Calculated properties

CuGaTeS (Cc) was studied in r²SCAN+SOC, where its r2SCAN gap with the coupling equals 0.88 eV.
Within r2SCAN, intermetallic SrRhIr (Imma) is found to have a mean Bader basin volume (Sr) of 16.1 Å³, a mean Bader basin volume (Rh) of 19.4 Å³ and a mean Bader basin volume (Ir) of 21.5 Å³.
Within r2SCAN, intermetallic La4FeAg (C2/c) is found to have a magnetisation of 0.057 T and a spin polarisation at Fermi level of 2 %.
Within r²SCAN+SOC, HgSn2Br6 (C2/m) is found to have a r2SCAN gap with the coupling of 2.04 eV.
Within r2SCAN, the 57Fe Mössbauer spectrum of AcFeCoB2 (I-4m2) is found to have an isomer shift against α-iron (Fe) of -0.14 mm/s, a quadrupole splitting (Fe) of 0.91 mm/s, a field gradient Vzz (Fe) of 5.48 ×10²¹ V/m², a field gradient's asymmetry (Fe) of 0.00 and a spin moment in atomic sphere (Fe) of 0.74 μB.
Within HSE06, lithium indium rhodium oxide (LiInRh4O8) (F-43m) is found to have a computed least direct gap of 2.35 eV and a computed band gap with spin-orbit coupling of 2.35 eV.
Within r2SCAN, La8Rh5Ag (I-4) is found to have an elastic constant (C16) of -0.8 GPa.
Within r2SCAN, intermetallic Nb5Rh6Ga (Immm) is found to have an electrons per atom (filled shells, Ga 4p) of 2.3 and a band centre from the Fermi level (filled shells, Ga 4p) of -3.87 eV.
Within r²SCAN+rVV10, C28H24N6NiO4S4 (P-1) is found to have a volume of 10.7 Å³ per atom.
nickel copper silicide (NiCuSi) (P21/m) was studied in r2SCAN, where its states at the Fermi level per eV per atom of its element (Ni 3d) equals 0.42, its states at the Fermi level per eV per atom of its element (Cu 3d) equals 0.12 and its states at the Fermi level per eV per atom of its element (Si 3p) equals 0.37.
Hf2MnSi2 (C2/m) was studied in r2SCAN, where its mean Bader basin volume (Hf) equals 14.9 Å³, its mean Bader basin volume (Mn) equals 13.1 Å³ and its mean Bader basin volume (Si) equals 18.9 Å³.
intermetallic BaRhSn3 (I4mm) was studied in r2SCAN, where its computed band gap with spin-orbit coupling equals 0.00 eV.
CaCl2·4H2O (P21/c) was studied in r²SCAN+rVV10, where its nearest neighbours (O–H) equals 0.97 Å, its nearest neighbours (H–Cl) equals 2.18 Å and its nearest neighbours (Ca–O) equals 2.32 Å.
sodium silver aluminum sulfide (NaAgAl2S4) (I-42m) was studied in r2SCAN, where its electron density of states mass equals 0.30 m_e, its effective density of conduction states at 300 K equals 4.1e+18 per cm³, its distance to the next conduction band equals 0.80 eV, its hole mass equals 1.7 m_e, its hole density of states mass equals 7.4 m_e and its effective density of valence states at 300 K equals 5e+20 per cm³.
intermetallic Zr2RuAl3 (P63/mmc) was studied in r2SCAN, where its formation energy equals -0.69 eV per atom.
NiPO4 (P21/c) was studied in r²SCAN+U, where its hole mass (at 8° from the normal to the bc plane) equals 4.8 m_e, its hole mass (along b) equals 7.4 m_e and its hole mass (at 8° from c) equals 16 m_e.
Na3H5Se4O16 (P-1) was studied in r2SCAN, where its electrons per atom (filled shells, H 1s) equals 0.4, its band centre from the valence band top (filled shells, H 1s) equals -6.85 eV, its electrons per atom (filled shells, Se 4p) equals 1.5, its band centre from the valence band top (filled shells, Se 4p) equals -5.13 eV, its electrons per atom (filled shells, O 2p) equals 4.9 and its band centre from the valence band top (filled shells, O 2p) equals -2.06 eV.
Within HSE06, Gd4NCl5 (C2/m) is found to have a computed least direct gap of 0.48 eV.
Within r2SCAN, K4LaPu3O12 (I4/mmm) is found to have an electron density of states mass of 5.3 m_e, an effective density of conduction states at 300 K of 3.1e+20 per cm³, a distance to the next conduction band of its spin of 0.05 eV, a distance to the conduction bottom of the other spin of 0.15 eV, a hole mass of 3.9 m_e and a hole density of states mass of 4.9 m_e.
Within r2SCAN, intermetallic Mg4NiPtIn2 (P-6m2) is found to have a width of hyperbolic range of 0.02 eV and a mean interband ε2 from 800 to 2500 nm of 20.
ZnTe (P-3m1) was studied in r²SCAN shifted to the HSE06 gap+SOC, where its computed onset above band gap equals 0.91 eV, its onset of direct absorption at 10 per μm equals 3.04 eV, its direct absorption at 589 nm equals 0.20 per μm and its efficiency of an ideal solar cell 0.5 μm thick by direct absorption equals 10.9 %.
Within r²SCAN+rVV10, barium indium phosphide (Ba3InP3) (Pnma) is found to have an electrons per atom (filled shells, Ba 5p) of 6.0, a band centre from the valence band top (filled shells, Ba 5p) of -12.94 eV, an electrons per atom (filled shells, In 5s) of 1.1, a band centre from the valence band top (filled shells, In 5s) of -5.91 eV, an electrons per atom (filled shells, In 5p) of 2.0 and an electrons per atom (filled shells, P 3p) of 4.6.
Within r²SCAN+U, FeV(PO4)2F2 (P-1) is found to have an electron density of states mass of 5.7 m_e, an effective density of conduction states at 300 K of 3.4e+20 per cm³, a distance to the next conduction band of its spin of 0.01 eV, a hole mass of 5.9 m_e, a hole density of states mass of 6.7 m_e and an effective density of valence states at 300 K of 4.3e+20 per cm³.
lithium vanadium iodide (LiV3I8) (R-3m) was studied in r²SCAN+U+rVV10, where its magnetisation equals 0.24 T and its spin polarisation at Fermi level equals 100 %.
Within r2SCAN, intermetallic Sc2AgAu (P4/mmm) is found to have a resistivity times mean free path along worst axis of 10.3 ×10⁻¹⁶ Ω m².
Within r²SCAN+rVV10, intermetallic Sr3Au2Bi2 (C2/m) is found to have an interband ε2 (0.5 eV) of 12, an interband ε2 (0.75 eV) of 6.6, an interband ε2 (1 eV) of 7.3, an interband ε2 (1.25 eV) of 11, an interband ε2 (1.5 eV) of 11 and an interband ε2 (2 eV) of 8.5.
intermetallic Hf2RhAl3 (P63/mmc) was studied in r2SCAN, where its resistivity times mean free path along worst axis equals 27.4 ×10⁻¹⁶ Ω m² and its spin polarisation of current equals -3 %.
Sr2Ru2BP2 (C2/m) was studied in r2SCAN, where its quadrupole coupling size (Ru) equals 46.4 MHz, its highest NQR line (Ru) equals 13.9 MHz, its field gradient Vzz (B) equals -2.08 ×10²¹ V/m², its field gradient's asymmetry (B) equals 0.23, its quadrupole coupling size (B) equals 2.04 MHz and its highest NQR line (B) equals 1.03 MHz.
Within r²SCAN+U, iron gallium fluoride (FeGaF6) (R-3) is found to have an elastic constant (C15) of -2.9 GPa.
intermetallic NbFeCoIr (Pmmm) was studied in r2SCAN, where its magnetisation equals 0.60 T and its spin polarisation at Fermi level equals -75 %.
intermetallic Sr3ScIn4 (P4/mmm) was studied in r2SCAN, where its states at the Fermi level equals 0.56 per eV per atom.
Within r2SCAN, manganese boride (MnB2) (Pmmn) is found to have a log moment slope with log volume of 3.62 and a hydrostatic bulk modulus of 244 GPa. When MnB2 (P6/mmm) is measured, the bulk modulus is 169.9 GPa (powder, X-ray diffraction in a diamond anvil cell).